DFT results

[rev-vdW-DF2] lead(II) selenide (PbSe) in Cmcm, orthorhombic: volume per atom = 28.7 Å^3/atom [experiment: PbSe (Fm-3m): volume 28.71 Å³/atom (diffraction)]
[PET-OMat-S (machine-learned potential)] VTaTe₄Se₄ in P2, monoclinic: volume per atom = 25.6 Å^3/atom
[PET-OMAD-S (machine-learned potential)] AlInN₂ in R3m, rhombohedral: volume per atom = 12.9 Å^3/atom
[PET-OMat-S (machine-learned potential)] Ta₃MnLi₂O₈ in R3m, rhombohedral: volume per atom = 11.7 Å^3/atom